DFT results

MgS (magnesium sulphide) (space group Pmmn) / LDA / volume per atom: 23.5 Å³/atom [experimental value: MgS (Fm-3m): volume 17.61 Å³/atom (diffraction)]